Simulation summary

Q: What does DFT (LDA) give for Co4Ga in I4/m (-3.6% biaxial strain in the (001) plane, other dimensions held)?
A: The density of states within about 0.2 eV of the Fermi energy is 1.469 states/eV per atom, the spin polarization near the Fermi level is -34.79 %, the maximum local spin moment is 1.035 μB, the magnetocrystalline anisotropy K per atom (K > 0 for an easy axis) is 0.038 meV atom⁻¹, the uniaxial magnetocrystalline anisotropy constant Ku (positive for easy axis) is 0.633 MJ/m³ and the M_orb for the most magnetic atomic species is 0.044 μB.

Task: estimate the DFT-PBEsol result for Au2Al2S3Te in C2.
Answer: E_form -0.5 eV/atom

Task: estimate the MN12-SX result for Al4ZrGeS10 in Amm2 (-1% biaxial strain in the (100) plane).
Answer: calculated smallest valence-to-conduction band gap at the same k-point 1.368 eV

Task: estimate the DFT-PBEsol result for Sr2BiTaO6 in Fm-3m.
Answer: hole eff. mass (directional harmonic avg.) 0.344 mₑ

Task: estimate the DFT (r2SCAN) result for GaAl3P3As in R3m.
Answer: bulk modulus K 86 GPa

Task: estimate the SevenNet-0 (machine-learned potential) result for NbIr2 in Cmcm (remark: doubtful: it relaxed to a cell whose proportions differ from the given one's by over 8%).
Answer: mean atomic volume 16 A^3/atom

Task: estimate the EAM (force field) result for Co3PdPt2 in Amm2 (remark: without LO-TO splitting).
Answer: highest-frequency Γ mode without LO–TO splitting 261 cm-1

In experiments on unstrained TiAu (Pm-3m), the volume is 17.23 Å³/atom (diffraction).
Task: estimate the TM result for B11 TiAu (-3% biaxial strain in the (110) plane).
Answer: mean atomic volume 16 A^3/atom

Q: What does LAK give for BaLaTi2N5 in P4/mmm?
A: The density of states within about 0.2 eV of the Fermi energy is 0.569 states/eV per atom.

Task: estimate the HISS result for Er2CCl2 in P-3m1.
Answer: maximum local spin moment 2.689 μB

Task: estimate the GFN1-xTB (tight binding) result for NbPt7 in Fm-3m.
Answer: GH 16.99 GPa, E_VRH 49.39 GPa, elastic modulus C11 202.4 GPa, elastic modulus C12 163.3 GPa, elastic modulus C44 15.46 GPa and Poisson's ratio (Hill) 0.453

Q: What does DFT (LDA) give for Sc2IrZn in Fm-3m (remark: without LO-TO splitting)?
A: The highest-frequency Γ mode without LO–TO splitting is 273 cm-1.

Q: What does PET-OMat-S (machine-learned potential) give for Pt2B in Pnnm?
A: The GH is 51.79 GPa, the E_VRH is 144.3 GPa, the Poisson's ratio (Hill) is 0.394, the polycrystalline longitudinal sound velocity is 4.205 km s⁻¹, the transverse wave speed cT in a polycrystalline solid is 1.762 km s⁻¹ and the Debye temperature derived from elastic moduli is 250.4 K.

Q: What does DFT (r2SCAN) give for Ge2Si5C5Sn2 in R3m?
A: The mean atomic volume is 15 A^3/atom.

Task: estimate the r²SCAN+SOC result for BaPt3Cu2 in P6/mmm (+2.4% uniaxial strain along [0001]).
Answer: mean atomic volume 18 A^3/atom

Task: estimate the TASK result for BeZnTe2 in I-42d.
Answer: effective mass of electrons 0.36 mₑ

Task: estimate the DFT-PBEsol result for Mn3FeV2Al2 in Fmmm (remark: doubtful).
Answer: polycrystalline longitudinal sound velocity 7.455 km s⁻¹, transverse wave speed cT in a polycrystalline solid 4.256 km s⁻¹ and Debye temperature derived from elastic moduli 620.8 K

Q: What does PET-OMAD-S (machine-learned potential) give for In5GaSb5As in P3m1?
A: The mean atomic volume is 33 A^3/atom.

Q: What does DFT-PBEsol give for Zn4NiAuGa2 in P4/mmm (remark: without LO-TO splitting)?
A: The highest-frequency Γ mode without LO–TO splitting is 235 cm-1.

Q: What does DFT-PBEsol give for Hg6S4SeTe in P3m1?
A: The mean atomic volume is 28 A^3/atom.

Q: What does hybrid DFT (HSE06) give for In2Al4As5Sb in P3m1?
A: The unit-cell edge length a is 4.160 Å, the cell length c is 20.57 Å, the mass per unit volume is 4.493 g cm⁻³, the ⟨dNN⟩ is 2.509 Å, the minimum first-shell coordination distance d_min of As is 2.458 Å and the maximum distance from As to its first-shell neighbors is 2.646 Å.

Q: What does WC give for Mo3Ge in P6_3/mmc?
A: The density of states within about 0.2 eV of the Fermi energy is 0.665 states/eV per atom.

Task: estimate the DFT (r2SCAN) result for CrCo5 in P-62m (remark: doubtful).
Answer: density of states within about 0.2 eV of the Fermi energy 0.829 states/eV per atom, spin polarization near the Fermi level -50.11 % and maximum local spin moment 3.161 μB

Task: estimate the r²SCAN+SOC result for VPd2 in Immm (-2% biaxial strain in the (010) plane).
Answer: density of states within about 0.2 eV of the Fermi energy 0.765 states/eV per atom and mean carrier speed at the Fermi energy 4.424 10⁵ m/s

Q: What does DFT-PBEsol give for SrMg2Ir4Si4 in I-42m (-3% uniaxial strain along [100], other dimensions held)?
A: The density of states within about 0.4 eV of the Fermi energy is 0.378 states/eV per atom, the strain energy per atom is 11.98 meV atom⁻¹ and the uniaxial normal stress (compression negative) is -7.321 GPa.

Q: What does DFT (LDA) give for Nb2Mn4GeSi in P4/mmm (remark: doubtful: it includes the strain energy of another functional's geometry)?
A: The E_form is -0.2 eV/atom.

Task: estimate the DFT (r2SCAN) result for LaW2Si2C in P4/mmm.
Answer: unit-cell edge length a 4.231 Å, cell length c 5.490 Å, mass per unit volume 9.710 g cm⁻³ and ⟨dNN⟩ 2.334 Å

Q: What does MACE-MPA-0 (machine-learned potential) give for SiTe2 in P2_1/c (remark: doubtful: it includes the strain energy of another functional's geometry)?
A: The E_form is -0.1 eV/atom.

Task: estimate the DFT (r2SCAN) result for In3TiSn2O6 in C2/c.
Answer: E_form -1.5 eV/atom

Task: estimate the TM result for PbGe2SeTe2 in Immm (remark: doubtful: it includes the strain energy of another functional's geometry).
Answer: E_form -0.2 eV/atom

Task: estimate the hybrid DFT (HSE06) result for MnLi2SiTe4 in I-42m.
Answer: calculated VBM–CBM gap 1.6 eV

Task: estimate the r²SCANh result for Mo3Se4Te2 in P3m1.
Answer: calculated smallest valence-to-conduction band gap at the same k-point 1.226 eV